{"compound": "hcp Co", "method": "rVV10", "spin moment per Co atom [μB]": 1.66, "observed": "ordered moment = 1.71 μB (powder, for Co)"}
{"compound": "L12-ordered Pt3Co", "method": "AM05", "spin moment per Co atom [μB]": 1.92, "spin moment per Pt atom [μB]": 0.31, "observed": "ordered moment = 1.64 μB (for Co, polarized neutron diffraction), ordered moment = 0.26 μB (for Pt, polarized neutron diffraction)"}
{"compound": "inverse spinel Fe2CoO4", "space_group": "Imma", "method": "r2SCANh", "spin moment per Co atom [μB]": 2.56, "spin moment per Fe atom [μB]": 3.94}
{"compound": "Co3LuB2", "space_group": "P6/mmm", "method": "AM05", "spin moment per Co atom [μB]": 0.00}
{"compound": "CoPS3", "space_group": "C2/m", "method": "AM05", "remark": "it relaxed far from the starting structure", "spin moment per Co atom [μB]": 0.00, "observed": "ordered moment = 3.36 μB (for Co, at 4 K, by neutron diffraction, on a single crystal)"}
{"compound": "trirutile CoSb2O6", "method": "AM05", "spin moment per Co atom [μB]": 2.47, "observed": "ordered moment = 3.3 μB (powder, for Co, neutron diffraction)"}
{"compound": "CdI2-type CoBr2", "system": "structure optimized with r2SCAN+rVV10+U", "method": "PBEsol with its own U and V", "spin moment per Co atom [μB]": 2.67, "observed": "ordered moment = 2.86 μB (for Co, 4.2 K)"}
{"compound": "CoBaF4", "space_group": "Cmc21", "method": "r2SCAN+U", "spin moment per Co atom [μB]": 2.61, "observed": "ordered moment = 3.4 μB (for Co, 4.7 K)"}
{"compound": "MnCo2Ge", "space_group": "Fm-3m", "method": "vdW-DF2", "spin moment per Co atom [μB]": 1.02, "spin moment per Mn atom [μB]": 3.02, "observed": "ordered moment = 0.93 μB (for Co, XMCD), ordered moment = 3.25 μB (for Mn, XMCD)"}
{"compound": "CoLaGe3", "space_group": "I4mm", "method": "LDA", "spin moment per Co atom [μB]": 0.00}
{"compound": "spinel Co3S4", "method": "HSE06+D3", "spin moment per Co atom [μB]": 2.39}
{"compound": "CoLuC2", "space_group": "Amm2", "method": "BLYP", "spin moment per Co atom [μB]": 0.00}